Calculated properties

Ca3O8V2 in C2/m by r2SCAN -> depth of the self-trapped electron's level 2.01 eV, electron self-trapping energy 0.84 eV
CaSiZn in P-6m2 by r2SCAN -> net magnetic moment 0.0 μB per atom
Ba2NiSi in Cmcm by a learned potential, on a structure that the potential relaxed and DFT didn't -> volume by a learned potential, on a structure that it relaxed and DFT didn't 27.01 Å³ per atom, formation energy by a learned potential, on a structure that it relaxed and DFT didn't -0.252 eV per atom, energy above rivals by a learned potential, on a structure that it relaxed and DFT didn't 127 meV per atom
CoFeO6Sr2 in P4/mmm by r2SCAN+U -> net magnetic moment 0.0 μB per atom [experimental value: SrFe0.5Co0.5O3 (alloy, Pm-3m): saturation moment per atom = 0.604 μB]